Computed values

| compound | space group | theory | result | expt. |
|---|---|---|---|---|
| cubic N2Sn | Pa-3 | r²SCAN | dE_g/dP 39.5 meV/GPa; calculated slope of Eg versus the natural logarithm of volume -8.34 eV; calculated direct band gap deformation potential ∂Eg,dir/∂ln V -9.28 eV; inverse volume compressibility 211 GPa | bulk modulus = 219 GPa |
| triclinic SSe2 | P1 | r2SCAN+rVV10 | dE_g/dP -244 meV/GPa; calculated slope of Eg versus the natural logarithm of volume 3.11 eV; calculated direct band gap deformation potential ∂Eg,dir/∂ln V 1.38 eV; inverse volume compressibility 12.8 GPa | - |
| monoclinic C12H10N2NiO4 | C2/c | r2SCAN+rVV10 | dE_g/dP -173 meV/GPa; calculated slope of Eg versus the natural logarithm of volume 2.10 eV; calculated direct band gap deformation potential ∂Eg,dir/∂ln V 2.10 eV; logarithmic volume derivative of the magnetic moment -0.03; inverse volume compressibility 12.1 GPa | - |
| KVP2S7 | C2 | r²SCAN | dE_g/dP -30.1 meV/GPa; calculated slope of Eg versus the natural logarithm of volume 0.52 eV; calculated direct band gap deformation potential ∂Eg,dir/∂ln V 0.55 eV; logarithmic volume derivative of the magnetic moment 0.13; inverse volume compressibility 17.3 GPa | - |
| trigonal KNaO4S | P3m1 | r²SCAN | dE_g/dP 138 meV/GPa; calculated slope of Eg versus the natural logarithm of volume -5.58 eV; calculated direct band gap deformation potential ∂Eg,dir/∂ln V -5.09 eV; inverse volume compressibility 40.3 GPa | - |
| La2MgMoO6 | P-1 | r2SCAN+U | dE_g/dP -2.1 meV/GPa; calculated slope of Eg versus the natural logarithm of volume 0.32 eV; calculated direct band gap deformation potential ∂Eg,dir/∂ln V 0.18 eV; logarithmic volume derivative of the magnetic moment 0.23; inverse volume compressibility 149 GPa | - |
| In2S3 | Cmc21 | r2SCAN+rVV10 | dE_g/dP -13.2 meV/GPa; calculated slope of Eg versus the natural logarithm of volume 0.46 eV; calculated direct band gap deformation potential ∂Eg,dir/∂ln V -0.17 eV; inverse volume compressibility 34.7 GPa | In2S3 (I41/amd): bulk modulus = 57 GPa (powder, 300 K, synchrotron X-ray diffraction in a diamond anvil cell); In2S3 (spinel, Fd-3m): pressure slope of the gap = 76 meV/GPa (298 K, indirect gap, optical absorption) |
| rhombohedral In2MgN2 | R-3m | r²SCAN | dE_g/dP 43.5 meV/GPa; calculated slope of Eg versus the natural logarithm of volume -4.99 eV; calculated direct band gap deformation potential ∂Eg,dir/∂ln V -5.48 eV; inverse volume compressibility 115 GPa | - |
| Ba2SrSeO6 | Fm-3m | r²SCAN | dE_g/dP 73.9 meV/GPa; calculated slope of Eg versus the natural logarithm of volume -8.62 eV; calculated direct band gap deformation potential ∂Eg,dir/∂ln V -8.62 eV; inverse volume compressibility 117 GPa | - |
| monoclinic PtS4Ti | C2/m | r2SCAN+rVV10 | dE_g/dP -126 meV/GPa; calculated slope of Eg versus the natural logarithm of volume 3.77 eV; calculated direct band gap deformation potential ∂Eg,dir/∂ln V 3.25 eV; inverse volume compressibility 29.9 GPa | - |
| orthorhombic OSeSrZn | Pnma | r²SCAN | dE_g/dP 64.0 meV/GPa; calculated slope of Eg versus the natural logarithm of volume -3.93 eV; calculated direct band gap deformation potential ∂Eg,dir/∂ln V -3.93 eV; inverse volume compressibility 61.3 GPa | - |
| anosovite-type tritantalum pentanitride | - | r²SCAN | dE_g/dP -0.3 meV/GPa; calculated slope of Eg versus the natural logarithm of volume 0.07 eV; calculated direct band gap deformation potential ∂Eg,dir/∂ln V -0.63 eV; inverse volume compressibility 259 GPa | - |